Computed values

## NaMoO3(OH)·H2O (P2_1)
r2SCAN+rVV10 results
magnetization M: 0.0 μ_B/atom

## Pb5Bi2S8 (P-3m1)
r2SCAN+rVV10 results
vertical energy spacing from the valence band edge to the next band below: 0.48 eV
minimum energy separation to the next conduction band for states near the CBM: 0.11 eV
minimum energy spacing between the highest and second-highest valence bands near the band edge: 0.33 eV
electron effective mass averaged in the layer plane: 0.22 mₑ

## YBi2O4Cl (P4/mmm)
r2SCAN+rVV10 results
remark: without LO-TO splitting
highest-frequency Γ mode without LO–TO splitting: 553 cm⁻¹

## rocksalt nickel(II) oxide
r²SCAN results
cell volume per atom: 9 A^3/atom
experiment: volume 9.12 Å³/atom (diffraction)

## PbP2O7 (P2_12_12_1)
r²SCAN results
enthalpy of formation: -1.9 eV per atom

## GaSeCl (Pnnm)
rev-vdW-DF2 results
cell volume per atom: 26 A^3/atom

## HfMnB4 (Cmmm)
PBE results
magnetization M: 0.0 μ_B/atom

## RbLuF4 (Cmcm)
r²SCAN results
volumetric mass density: 4.75 g cm⁻³

## Ba2AgAu (Amm2)
r²SCAN results
magnetization M: 0.0 μ_B/atom

## Sr3LaSbTe3 (P4/mmm)
r2SCAN+rVV10 with independent particles and HSE06's gap, at long wavelengths results
zero-frequency birefringence at the independent-particle level: 0.380
static refractive index in the independent-particle approximation: 2.92

## Ba2GaGe3 (P-6m2)
r²SCAN results
magnetization M: 0.0 μ_B/atom

## K4H3(OH) (R3m)
HSE06 results
calculated E_g: 4.4 eV